When Cs2Hg6S7 in P42nm is calculated with HSE06+D3, the lattice parameter a is 13.890 Å and the lattice parameter c is 4.130 Å. Experimentally, it has a = 14.063, c = 4.189 Å (tetragonal, 215 K). We ran RPA on LaIr3 in R-3m (at the r2SCAN geometry) and found that its E_form is -0.50 eV per atom. When α-Ta5Si3 in I4/mcm is calculated with MACE-MPA-0 (a learned potential that was trained on PBE), at its own relaxed structure and not DFT's, the atomic volume is 15.8 Å³/atom. Measurements on it find a volume of 15.76 Å³/atom (diffraction). When rock-salt YN in Fm-3m is calculated with vdW-DF2, the lattice parameter a is 4.983 Å. Measurements on it find a = 4.877 Å (NaCl type, 296 K).